Computed values

crystal	space group	case	theory	remark	result	measured
orthorhombic NbTaAsP(010) surface	Imm2	t_film = 6.8 Å	PBEsol	-	surface formation energy 2.72 J m-2	-
rhombohedral SnZn2SiO6	R3	-	PBEsol	-	ρ_calc 6.284 g/cc; mean nearest-neighbour distance 1.867 angstrom; unit-cell parameter a 5.076 angstrom; c lattice constant 13.27 angstrom; avg. distance from Sn to its 6 NNs 2.077 angstrom; avg. distance from Si to its 6 NNs 1.814 angstrom	-
monoclinic ZnCdMgO3	P21/m	Ga_Cd, 1 in every 4 substituted	PET-OMat-S (machine-learned potential)	doubtful: it relaxed to a cell whose proportions differ from the given one's by over 8%	ΔE_sub -0.12 eV	-
NiPt2Te3	-	slab cut parallel to the (100) plane, ~8 Å thick, indexed on the ordered crystal's axes	WC	-	near-Fermi-level density of states (DOS, window half-width ≈ 0.2 eV) 0.526 states/eV per atom	-
hexagonal Ta2AsP(11-20) surface	P-6m2	t_film = 10.0 Å	revPBE	doubtful: it includes the strain energy of another functional's geometry	surface formation energy 2.24 J m-2	-
β-Si3N4	P63/m	-	WC	-	enthalpy of formation -1.35 eV/atom	formation enthalpy = -828 kJ/mol (powder, 298.15 K, fluorine combustion calorimetry)
tetragonal Ru2YSi2	I4/mmm	neutral Ru_i, 25-atom supercell, elemental reference states	PBEsol	-	energy of formation 2.86 eV	-
Ba2ZrTiO6	Fm-3m	neutral Ti-on-Ba antisite, 30-atom cell	PBEsol	doubtful: the moment doesn't fit the electron count, so bands are partly filled on this k-mesh	total magnetic moment per cell 1.585 μB; largest local spin magnetic moment μ_spin 0.674 μB	-
ferroelectric NbLiO3(11-20) surface	R3c	t_film = 10.3 Å	r2SCAN	-	CBM depth below vacuum 3.71 eV	NbLiO3 (R3c): electron affinity = 1.5 eV
trigonal Al3Ga3N5P	P3m1	Pb_Al (site 2 of 3), 1 in every 9 substituted	r2SCAN	-	near-Fermi-level density of states (DOS, window half-width ≈ 0.4 eV) 0.090 states/eV per atom	-
O1-NiO2	-	freestanding sheet, layer count 3	LDA	-	ionisation energy 8.08 eV	-
monoclinic HgCd3Te4	Cm	-	Stillinger-Weber (force field)	-	atomic volume 33.9 Å³/atom	-
cubic PtAs2	Pa-3	-	PBEsol	-	theoretical max. energy gap near EF 0.246 eV; theoretical electronic gap between occupied and empty levels 0.246 eV	band gap = 0.8 eV (polycrystal, thermal gap, approximate, sintered sample, from 700-1000 K data, resistivity vs temperature)
orthorhombic GeSi3O8	Cmmm	-	PBE	-	atomic volume 8.4 Å³/atom	-
hexagonal Pt2Si3	P63/mmc	-	PBE	-	atomic volume 16.3 Å³/atom	-
Ga2Ta3	-	slab cut parallel to the (100) plane, thickness ~10 Å, Cd replacing the outermost Ga atoms	PBEsol	-	mean nearest-neighbour distance 2.632 angstrom; vertical distance between the top and bottom atoms 9.667 angstrom; minimum distance d_min from a substitution site to any atom in the rest of the slab 2.746 angstrom	-
theta-Al2Cu	I4/mcm	(101) surface, 3.7 Å film	PBE	doubtful: it includes the strain energy of another functional's geometry	surface formation energy 1.14 J m-2	-
zinc-blende ZnSe	F-43m	(110) surface, 10.0 Å film	PBEsol	-	ionisation energy 5.64 eV	ionisation energy = 6.82 eV ((110) face)
CrB-type CaSi	Cmcm	Sb substituting for Si, 6.25% Sb	PBEsol	doubtful: the average over energy may be far from the value at the Fermi level itself, and can even change the other way	near-Fermi-level density of states (DOS, window half-width ≈ 0.4 eV) 0.447 states/eV per atom	-
monoclinic HfSn2GeSi2N8	Pm	neutral V_N (site 5 of 8), 28-atom host supercell	LDA	-	average nearest-neighbor outward relaxation at the defect site -0.098 angstrom; largest atomic shift in the host crystal 0.277 angstrom	-
orthorhombic GaCl2(001) surface	Pnna	t_film = 9.5 Å	WC	-	ionisation energy 6.76 eV	-
orthorhombic CdPb2As2(100) surface	Cmc21	t_film = 6.7 Å	PBE	-	theoretical band gap 0.20 eV	-
YNbO4	P2/c	(001) surface, 10.5 Å film	PBEsol	-	CBM depth below vacuum 3.73 eV	-
trigonal ScLuLa2O6	P3m1	-	HSE03	doubtful: it includes the strain energy of another functional's geometry	mixing enthalpy with respect to P3m1 LaLuO3 and P3m1 LaScO3 4.943 meV atom⁻¹	-